Cu2In2SnSb (space group #115) (+3% isotropic strain within the (001) plane) was studied in SevenNet-0 (machine-learned potential), where its average volume per atom equals 23.3 Å^3/atom.

Within PBE, rock-salt rubidium chloride (space group #225) is found to have an average volume per atom of 37.8 Å^3/atom. In experiments on RbCl (Fm-3m), the volume is 35.63 Å³/atom (diffraction).